r²SCAN predicts that TaMn4Os (No. 216) has a heat of formation of 0.13 eV atom⁻¹.
HSE predicts that TiMo2 (P4/nmm) (remark: doubtful: it includes the strain energy of another functional's geometry) has a heat of formation of -0.05 eV atom⁻¹.
SOGGA11-X predicts that BiBr3 (C2/m) has a calculated smallest direct gap of 5.099 eV.
GGA-PBEsol gives Ba2Sn3O8 (No. 12) a harmonic mean of the directional hole effective masses of 2.098 m_0, a G_H of 35.86 GPa, an aggregate Young's modulus Y (VRH) of 96.39 GPa, a ν_H of 0.344 and an aggregate compressional wave velocity V_P of 4.999 km s⁻¹.
r²SCAN+rVV10 predicts that Zn4Se3Te (No. 25) has a volume of 23.7 A^3/atom.
r²SCAN gives MgAuZn2Se4 (No. 121) (under biaxial strain of +1.2% in the (001) plane) an ε_zz (z normal to the (001) plane) of -1.545 %.
HISS gives HgPb3STe3 (No. 160) a calculated bandgap energy of 1.15 eV.
r²SCAN predicts that SrNa2SiTe4 (I-42m) (remark: without LO-TO splitting) has a highest Γ-point phonon frequency of 346 cm^-1.
r²SCAN predicts that BaCd2PtSi (No. 107) has a volume of 23.8 A^3/atom.
TASK gives B2NP (No. 160) a harmonic mean of the directional hole effective masses of 0.257 m_0.
HSE gives half-Heusler TiIrAs (F-43m) (at 4 GPa) a volume of 16.6 A^3/atom.
GGA-PBEsol gives InPO4 (No. 141) a Debye temperature Θ_D from the average sound velocity of 514.4 K.
HSE06+D3(BJ) predicts that Janus SnSSe (P3m1) (+3% uniaxial strain along [11-20], other dimensions held) has a calculated smallest direct gap of 2.013 eV.
SCAN+rVV10 predicts that Zr4N (Cmmm) has a volume of 19.4 A^3/atom.
BEEF-vdW predicts that CsCl-type RhIn (Pm-3m) (-2% biaxial strain in the (001) plane) has a volume of 17.3 A^3/atom. In experiments on unstrained RhIn (Pm-3m), the volume is 16.32 Å³/atom (diffraction).
HISS predicts that Mg2YPd2 (No. 139) has a calculated bandgap energy of 0.00 eV.
GGA-PBEsol gives Na2AgI3 (No. 71) a calculated bandgap energy of 2.09 eV.
LDA gives InGa2Te2Se (No. 8) a harmonic mean of the directional hole effective masses of 0.515 m_0.
HSE predicts that NbRuNiAl (No. 119) (under an applied pressure of 6 GPa) (remark: without LO-TO splitting) has a highest Γ-point phonon frequency of 357 cm^-1.
HSE gives Ga3VO7 (No. 160) (under biaxial strain of -1% in the (11-20) plane) a calculated smallest direct gap of 5.009 eV.
optB88-vdW+SOC gives CaPtCuSi2 (No. 119) an electronic density of states near the Fermi level (within about 0.2 eV) of 0.450 states/eV per atom.
GGA-PBEsol gives In3AlAs2P2 (No. 156) a min. optical phonon freq. at Γ (imag. as negative) of 40.03 cm^-1, a directionally averaged lattice thermal conductivity κ_L at 300 K of 22.13 W/(m K), a κ_lat ⊥ c at 300 K of 24.45 W/(m K), a c-axis phonon thermal conductivity κ_ph at T = 300 K of 17.50 W/(m K) and a mean κ_lat of the monoisotopic crystal at T = 300 K of 22.20 W/(m K).
GGA-PBEsol gives Sn3Ge2Si (No. 156) a compression modulus of 56 GPa.
SevenNet-l3i5+D3(BJ) (machine-learned potential) predicts that tetragonal PbTiO3 (No. 99) (uniaxially strained by +1.5% along [110], zero transverse strain) has a ΔE vs. the undeformed cell of 2.240 meV/atom and a uniaxial normal stress (compression negative) of 3.643 GPa.
HSE predicts that NaAlO2 (No. 122) has a calculated smallest direct gap of 6.010 eV.
r²SCAN predicts that Ga3SbN3As (No. 156) (remark: without LO-TO splitting) has a highest Γ-point phonon frequency of 713 cm^-1.
GGA-PBEsol gives Zn2InGa3O8 (No. 166) (remark: without LO-TO splitting) a highest Γ-point phonon frequency of 650 cm^-1.
TM gives MgY2Co2 (No. 71) (under an applied pressure of 1.5 GPa) a volume of 18.9 A^3/atom.
GGA-PBEsol gives LiIrSe2 (R-3m) a compression modulus of 61 GPa.
r²SCAN gives In5AlAs6 (P3m1) a min. optical phonon freq. at Γ (imag. as negative) of 29.63 cm^-1, a directionally averaged lattice thermal conductivity κ_L at 300 K of 18.26 W/(m K), a κ_lat ⊥ c at 300 K of 20.36 W/(m K) and a mean κ_lat of the monoisotopic crystal at T = 300 K of 18.29 W/(m K).
GGA-PBEsol gives InGa5P6 (No. 25) (remark: without LO-TO splitting) a highest Γ-point phonon frequency of 380 cm^-1.
r²SCAN predicts that MnPtCu2 (No. 139) has a net spin moment of 1.09 μB/atom.